First-principles data

crystal, space group, case, expt., functional, remark, result
Li3BrI2, "I4/mmm, tetragonal", -, -, HSE06, -, theoretical band gap 5.28 eV
Cr6ZnSi, P4/mmm, -, -, LDA, doubtful, volume 11.1 Å³/atom
Al3NPAs, Imm2, -1% uniaxial strain along [010], -, r2SCAN, without LO-TO splitting, highest zone-center phonon frequency 540 cm-1
PbCdSe2, "R-3m, rhombohedral", -1% axial strain in the [0001] direction, -, HSE06, -, theoretical smallest direct gap 1.279 eV
AcZn2VN4, "I-42m, tetragonal", -2% axial strain in the [001] direction, -, HSE06, -, theoretical smallest direct gap 2.613 eV
Ca2CN2BrI, "Cm, monoclinic", -, -, r2SCAN, -, static dielectric constant 6.6
BaLiBSe3, "C2/m, monoclinic", 6 GPa, -, DD-RSH-CAM, -, theoretical band gap 2.20 eV
BaSr3H4N4, "Imm2, orthorhombic", -, -, HSE06, -, theoretical smallest direct gap 2.371 eV
CaSiN2, I-42d, -, -, PET-MAD-S 1.6 (machine-learned potential), without LO-TO splitting, highest zone-center phonon frequency 905 cm-1
Cu3Sn2S2, "R-3m, rhombohedral", -, -, r2SCAN, -, density 6.560 g/cm³; mean distance to the nearest neighbour 2.439 Å; lattice constant a 5.630 Å; lattice constant c 13.62 Å; mean distance from the Cu site to its 2 nearest neighbours 2.293 Å
MgLaPt2P2, P-3m1, -, -, r2SCAN, without LO-TO splitting, highest zone-center phonon frequency 317 cm-1
MgZn3Zr4Bi4, "I4mm, tetragonal", -, -, PET-OMAD-S (machine-learned potential), -, bulk modulus 64 GPa
Pt5Ga, "P-62m, hexagonal", -, -, r²SCAN-L, -, formation energy -0.20 eV/atom
BaAu2SiSe4, "I222, orthorhombic", -, -, HSE06, -, formation energy -0.86 eV/atom
Na2AlGaTe4, "I-42m, tetragonal", -, -, PBEsol, doubtful, static dielectric constant 16.7
CdSnF6, P312, -, CdSnF6 (R-3): volume = 15.06 Å³/atom (diffraction), vdW-DF2, -, volume 15.6 Å³/atom